Computed values

## CdI2-type TiCl2
vdW-DF-cx results
spin magnetic moment μS on the titanium atom: 0.00 Bohr magnetons

## Heusler InMnNi2
r2SCAN0 results
spin magnetic moment μS on the nickel atom: 1.03 Bohr magnetons
spin magnetic moment μS on the manganese atom: 4.22 Bohr magnetons
measured: ordered moment = 0.34 μB (for Ni, 15 K, XMCD), ordered moment = 3.7 μB (for Mn, 15 K, XMCD)

## mullite-type Fe4Bi2O9
vdW-DF2 results
remark: in its own antiferromagnetic order
net magnetization: 0.00 μ_B/atom

## TeI4 (I41/amd)
HSE06 results
calculated energy gap: 2.73 eV

## Li2Mo2O11Se2 (Pmn21)
r2SCAN+D3 results
calculated direct gap Eg^dir: 2.72 eV

## Ca5(PO4)3F (P63/m)
r2SCAN0 results
aggregate shear modulus: 47.2 GPa
orientation-averaged Young's modulus: 122 GPa
isotropic Poisson's ratio: 0.293
elastic tensor component C11: 158 GPa
elastic tensor component C12: 50.1 GPa
elastic tensor component C13: 68.8 GPa
measured: shear modulus = 46.6 GPa (fluorapatite), Young's modulus = 120 GPa (fluorapatite, mineral, ultrasonic), Poisson's ratio = 0.27 (fluorapatite), C11 = 141 GPa (fluorapatite, 298 K), C12 = 46 GPa (fluorapatite, 298 K), C13 = 56 GPa (fluorapatite, 298 K)

## Pb2KCl5 (P21/c), geometry optimized at the r²SCAN+rVV10 level
HSE06 with spin-orbit coupling results
remark: it relaxed far from the starting structure
calculated energy gap: 3.96 eV
measured: band gap = 4.79 eV (monoclinic)

## spinel MoNa2O4
PBE+D3 results
a-axis lattice constant: 9.094 Å
measured: a = 9.12 Å (spinel)

## Heusler AlVMn2
r2SCAN+rVV10 results
E_coh: 4.26 eV/atom

## scheelite-type MoSrO4
r²SCAN results
average volume per atom: 14.6 A^3/atom
measured: volume = 14.64 Å³/atom (298 K, diffraction)

## half-Heusler BiPdLa
MS2 results
elastic tensor component C33: 143 GPa
elastic tensor component C44: 32.0 GPa
elastic tensor component C66: 32.0 GPa

## Nd2Te3 (Pnma)
r²SCAN results
average volume per atom: 33.1 A^3/atom
measured: volume = 31.72 Å³/atom (153 K, diffraction)

## gamma′-Ni3Al (Pm-3m)
HSE06 results
bulk modulus B0: 182 GPa
measured: bulk modulus = 179 GPa (from single-crystal elastic moduli)

## rock-salt BaS (Fm-3m)
MS2 results
average volume per atom: 32.8 A^3/atom
measured: volume = 32.58 Å³/atom (diffraction)

## diamond-cubic Ge (Fd-3m), on the r2SCAN structure
LAK results
calculated direct gap Eg^dir: 0.78 eV

## spinel CdCr2Se4 (Fd-3m)
rVV10 results
calculated energy gap: 0.37 eV
measured: band gap = 1.3 eV (spinel, 298 K, approximate)